Sr4Re6O19 (space group Pn-3) was studied in HSE, where its calculated bandgap energy equals 0.00 eV. Within HSE06+D3, PdS<sub>2</sub> (space group R-3m) is found to have a calculated bandgap energy of 0.53 eV. When PdS2 (Pbca) is measured, the band gap is 0.7 eV. ScAl<sub>2</sub>MoO<sub>6</sub> (space group R-3m) was studied in r2SCAN+U, where its calculated bandgap energy equals 2.81 eV. Rb3Au3Zn4 (space group P-3m1) was studied in DFT-LDA, where its calculated bandgap energy equals 0.00 eV. Within r2SCAN+U+rVV10, K<sub>5</sub>MnZrNbO<sub>5</sub>F<sub>6</sub> (space group P4) is found to have a calculated bandgap energy of 2.50 eV. EuZnGaSi5As2 (space group P-3m1) was studied in r²SCAN, where its calculated bandgap energy equals 0.00 eV. Within r2SCAN+rVV10, In<sub>4</sub>P<sub>2</sub>Te<sub>3</sub> (space group Imm2) is found to have a calculated bandgap energy of 0.12 eV. Within r2SCAN+rVV10, LiCu2ZnTe4 (space group I-42m) is found to have a calculated bandgap energy of 0.00 eV. PtAu<sub>2</sub>Al<sub>6</sub> (space group I4/mcm) was studied in r²SCAN, where its calculated bandgap energy equals 0.00 eV. Within HSEsol, Tl<sub>2</sub>Hg<sub>4</sub>GaCl<sub>9</sub> (space group P-1) is found to have a calculated bandgap energy of 3.89 eV. Within HSE, Au<sub>2</sub>SbAsTe<sub>2</sub> (space group Cc) is found to have a calculated bandgap energy of 0.55 eV. Within r²SCAN, Mn3CoPd2 (space group P-3m1) is found to have a calculated bandgap energy of 0.00 eV. Within vdW-DF-cx, ordered W<sub>0.5</sub>Mo<sub>0.5</sub>S<sub>4</sub> (space group Amm2) is found to have a calculated bandgap energy of 1.15 eV. Within HSE06 with spin-orbit coupling, anatase-type ZrO2 (space group I41/amd) is found to have a calculated bandgap energy of 5.55 eV. In the lab, ZrO2 (phase not stated) shows a band gap of 5.8 eV (indirect). Li<sub>2</sub>TaNbIr<sub>2</sub>Ga<sub>2</sub> (space group R3m) was studied in r2SCAN+rVV10, where its calculated bandgap energy equals 0.83 eV. TlLuTe<sub>2</sub> (space group R-3m) was studied in HSE, where its calculated bandgap energy equals 0.99 eV. Within HSE, B<sub>2</sub>S<sub>3</sub> (space group Cc) is found to have a calculated bandgap energy of 3.04 eV. Experiment gives B2S3 (phase not stated) a band gap of 3.7 eV. Rb<sub>2</sub>WO<sub>2</sub>F<sub>4</sub> (space group P2<sub>1</sub>/m) was studied in HSE, where its calculated bandgap energy equals 5.81 eV. KBaGeNbO<sub>6</sub> (space group F-43m) was studied in DD-r2SCANH with spin-orbit coupling, where its calculated bandgap energy equals 5.12 eV. ScGa<sub>2</sub>RhO<sub>6</sub> (space group R-3m) was studied in G0W0 with spin-orbit coupling, where its calculated bandgap energy equals 2.96 eV. Be<sub>3</sub>SiAs<sub>2</sub>Te<sub>2</sub> (space group Pmma) was studied in HSE, where its calculated bandgap energy equals 0.96 eV. Mg<sub>2</sub>TiON<sub>2</sub> (space group P-3m1) was studied in HSE, where its calculated bandgap energy equals 1.78 eV. tetragonal SiS2 (space group I-42d) was studied in an optimally tuned hybrid, where its calculated bandgap energy equals 4.94 eV. Within HSE, ThIrH (space group P-6m2) is found to have a calculated bandgap energy of 0.00 eV. Within DD-r2SCANH with spin-orbit coupling, ordered LuI<sub>0.5</sub>Br<sub>2.5</sub> (space group F222) is found to have a calculated bandgap energy of 6.45 eV. Within r2SCAN+rVV10, Sc<sub>3</sub>In<sub>2</sub>Te<sub>6</sub> (space group C2/m) is found to have a calculated bandgap energy of 0.00 eV. KNaPtO<sub>2</sub> (space group Pmmn) was studied in HSE, where its calculated bandgap energy equals 2.76 eV. Within HSE, SrCuSF (space group P4/nmm) is found to have a calculated bandgap energy of 2.87 eV. When it is measured, the band gap is 3.1 eV. ZnInAl2As3Se (space group R3m) was studied in HSE, where its calculated bandgap energy equals 1.47 eV. Within r²SCAN, HoS<sub>2</sub> (space group P-1) (remark: 4f levels left out) is found to have a calculated bandgap energy of 2.37 eV. Cu<sub>3</sub>Al (space group I4/mmm) was studied in r²SCAN, where its calculated bandgap energy equals 0.00 eV. Within HSE, zinc-blende ZnS (space group F-43m) is found to have a calculated bandgap energy of 3.43 eV. Experiment gives it a band gap of 3.6 eV (β, 0 K).